Ge₂ZrO₆ in Immm, no. 71 was studied in HSE06@PBE, where its theoretical bandgap equals 1.82 eV. ZnSO₄ in F4̄3m, no. 216 was studied in HSE06@PBE, where its theoretical bandgap equals 6.47 eV. 4H-Ge was studied in GFN1-xTB (tight binding), where its wavenumber of the lowest-lying optical phonon at the Brillouin zone centre (negative if imaginary) equals 41.63 1/cm. In the lab, unstrained Si2N2O (Cmc21) shows a volume of 11.82 Å³/atom (diffraction). Within DFT (r2SCAN), sinoite (Si₂N₂O) (+2% uniaxial strain parallel to [001]) is found to have an average volume per atom of 12.1 Å³ per atom.